Calculated properties

When v_C (q = 0) (site 4 of 6) in Al4HfZr2C6 (space group R3m, no. 160) (cell size N_atoms = 52) is calculated with r²SCAN, the average outward displacement of the defect's nearest neighbors is 0.077 Å and the maximum host-atom displacement is 0.079 Å.
We ran HSE06 on RhPt8Al2 (space group C2/m, no. 12) (remark: doubtful: it includes the strain energy of another functional's geometry) and found that its ΔH_f is -0.57 eV per atom.
We ran HSE12s on La3SnSb2 (space group Immm) and found that its density of states N(E) averaged over approximately E_F ± 0.2 eV is 0.469 states/eV per atom.
When P_Se in IrGeSe (space group P-1, no. 2) (1 out of 12) is calculated with HSE06, the calculated widest DOS gap near the Fermi level E_F is 1.271 eV and the calculated energy separation between the highest filled and lowest empty states is 0.000 eV.
When Ni_Sn (q = 0) (9-fold site) in Ca2NiSn2 (space group C2/m, no. 12) (supercell size: 30 atoms, reference: pure elements) is calculated with r²SCAN, the formation energy is 1.94 eV.
When Ti_Zr in Zr2PdSb3 (space group P-4m2, no. 115) (dopant: Ti, 25%) is calculated with r2SCAN+SOC, the density of states N(E) averaged over approximately E_F ± 0.4 eV is 0.533 states/eV per atom.
When the (100) surface of Ir5Rh4 (space group I4/mmm) (8.1 Å film) is calculated with r²SCAN, the surface formation energy is 2.78 J/m2.
We ran HSE06 on v_N (q = 0) (next to 4 Sc and 2 Zr) in Sc3ZrN4 (space group Cmmm, no. 65) (supercell size: 32 atoms, reference: pure elements) (remark: doubtful: it includes the strain energy of another functional's geometry) and found that its formation energy is 4.26 eV.
We ran HSE06 on v_Se (q = 0) in Mg3CdS2Se2 (space group Cmm2, no. 35) (cell size N_atoms = 32) and found that its average outward displacement of the defect's nearest neighbors is -0.271 Å and its maximum host-atom displacement is 0.844 Å.
We ran r²SCAN on v_O (q = 0) (site 2 of 4) in UPb2TeO8 (space group P2_1/c, no. 14) (supercell size: 24 atoms, reference: pure elements) and found that its formation energy is 3.12 eV.
When BaCo2F6 (space group P-31m) is calculated with PBEsol, the ΔH_f is -2.37 eV per atom.
We ran r2SCAN+rVV10 on v_Rb (q = 0) (10-fold site) in Rb3NiF7 (space group P4/mbm, no. 127) (cell size N_atoms = 44) and found that its net spin magnetization integrated over the cell is 1 μB and its max. atomic spin moment m_s is 0.296 μB.
We ran r²SCAN on a (11-20)-oriented AgBr3 surface (space group R-3m, no. 166) (6.3 Å thick) and found that its surface formation energy is 0.13 J/m2.
We ran DD-RSH-CAM on β-InSe (space group P6_3/mmc, no. 194) and found that its calculated widest DOS gap near the Fermi level E_F is 1.569 eV and its calculated energy separation between the highest filled and lowest empty states is 1.569 eV. In experiments on it, the band gap is 1.27 eV (300 K, optical absorption).
When the (010) surface of Sc2In2GaN5 (space group Immm) (4.6 Å film) is calculated with sX-LDA, the ionisation energy is 4.78 eV.
We ran HSE12s on the (10-10) surface of Hf2Zr7 (space group P-62m) (22.4 Å film) (remark: doubtful: it includes the strain energy of another functional's geometry) and found that its surface formation energy is 1.89 J/m2.